Calculated properties

(100) zirconium orthogermanate surface (I$\bar{4}$m2), 5.7 Å film by GGA-PBE (remark: doubtful: it includes the strain energy of another functional's geometry) => surface energy 0.7 J/m2
AuCuAl$_4$ (Cccm), V$_{Au}^{×}$, 36-atom cell by GGA-PBEsol => mean outward shift of the defect site's first shell of neighbours -0.126 Å, largest shift of a host atom 0.151 Å
(100) KCdSb surface (P4/nmm), 11.9 Å film by GGA-PBEsol => surface energy 0.4 J/m2
NaCrSe2 (R-3m), (11-20) surface, 7.6 Å film by revPBE (remark: doubtful: it includes the strain energy of another functional's geometry) => surface energy 0.5 J/m2
(010) Ge$_3$Si$_2$C surface (Cm), 3.6 Å film by r²SCAN (remark: doubtful: it includes the strain energy of another functional's geometry) => surface energy 0.9 J/m2
(001) β-stannous telluride surface, 12.6 Å film by LDA => ionization energy 4.3 eV
W2NbC3 (Cm) by GGA-PBEsol => volume 11 Å³/atom
(010) ordered Si$_{0.5}$Ge$_{0.5}$ surface (Amm2), 9.9 Å film, hydrogen-capped by r²SCAN => ionization energy 4.6 eV
ZnO, (110) film, about 10 Å thick, with Cd for the outermost Zn by revPBE => ionization energy 5.1 eV
Pt6ZnSn (P4/mmm), Al substituting for Zn, 1 in 4 by GGA-PBE => lattice constant a 5.648 Å, lattice constant c 3.992 Å, mean distance from the doped site to its 12 nearest neighbours 2.787 Å, change in volume per atom -0.108 %
FeCoNi (I4mm) by GGA-PBEsol => net magnetic moment 1.6 μB/atom; vs experiment: Fe0.3333Co0.3333Ni0.3333 (alloy, Fm-3m): saturation moment per atom 1.7 μB (5 K, SQUID magnetometry)
CuSnO$_2$ (P4mm), nanosheet, 1 layer by rev-vdW-DF2 => density of states within about 0.2 eV of the Fermi level 0.236 states/eV per atom
Ta$_2$NbC$_3$ (Immm) by PET-OMat-S (machine-learned potential) => lowest optical phonon at the zone centre (negative if imaginary) 106.3 cm⁻¹
zinc-blende GaN (F-43m), neutral H interstitial, 32-atom cell, Ga-rich by LDA => formation energy 2.7 eV
B$_6$C$_3$SeS$_2$, nanosheet by GGA-PBEsol => lattice constant a 4.979 Å, height between the outermost atoms 2.870 Å
rutile germanium(IV) oxide (P4$_2$/mnm), F$_{i}^{×}$, 24-atom cell by PBE+D3(BJ) => theoretical widest gap near the Fermi level 1.182 eV, theoretical gap between filled and empty levels 1.182 eV; vs experiment: undoped GeO2 (rutile, P42/mnm): band gap 4.68 eV (10 K, optical absorption)
Heusler TiRu$_2$Al (Fm$\bar{3}$m), Cd$_{Al}$, 1 in 8 by LDA (remark: doubtful) => density of states within about 0.4 eV of the Fermi level 0.749 states/eV per atom
ordered Sn$_{0.5}$Ge$_{0.25}$Si$_{0.25}$O$_2$ (P2/m) by GGA-PBEsol => volume 10 Å³/atom
PtSeTe, nanosheet by r²SCAN => lattice constant a 3.849 Å, mean distance to the nearest neighbour 2.595 Å, height between the outermost atoms 2.714 Å, mean distance from Se to its 3 nearest neighbours 2.576 Å
Co$_2$Ir$_2$C (P4/mmm) by LDA => theoretical band gap 0.0 eV
boron nitride (P$\bar{6}$m2), nanosheet, 3 layers by LDA => mean electron effective mass 0.51 m_e
α-SnO (P4/nmm), sheet, 2 layers by LDA => cleavage energy 0.5 J/m2
PbF2 (R-3m), O substituting for F, under -3% of biaxial strain in the (111) plane, 1 in 16 by LDA => net spin moment of the cell 1 μB, largest spin moment on one atom 0.438 μB
NdB6 (Pm-3m) by SevenNet-l3i5 (machine-learned potential) => volume 10 Å³/atom; vs experiment: volume 10.05 Å³/atom (diffraction)
(100) SnSi$_2$CGe$_2$ surface (Imm2), 3.8 Å film by PET-MAD-S 1.6 (machine-learned potential) => surface energy 1.0 J/m2
chalcopyrite AgInS2 (I-42d), Mg substituting for Ag, 1 in 8 by r²SCAN => lattice constant a 5.873 Å, lattice constant c 11.49 Å, mean distance from the doped site to its 4 nearest neighbours 2.483 Å, change in volume per atom 0.693 %
Nb3C2I (P-3m1), neutral C vacancy, 24-atom cell by GGA-PBEsol => mean outward shift of the defect site's first shell of neighbours 0.029 Å, largest shift of a host atom 0.101 Å
(001) WGeSi surface (Cmcm), 11.6 Å film by GGA-PBE => work function 4.4 eV
(100) β-gallium sesquioxide surface, 11.9 Å film by revPBE+D3(BJ) => ionization energy 7.0 eV
(001) lanthanum orthoniobate surface (I4$_1$/a), 11.7 Å film by r²SCAN => surface energy 0.8 J/m2
LiFeP (P4/nmm), Mo$_{Fe}$, 1 in 8 by BLYP => density of states within about 0.4 eV of the Fermi level 0.555 states/eV per atom, spin polarisation near the Fermi level -13.57 %, net spin moment of the cell 2.214 μB, largest spin moment on one atom 0.520 μB
SnGe$_2$N$_4$ (I$\bar{4}$2d) by r²SCAN => static dielectric constant 14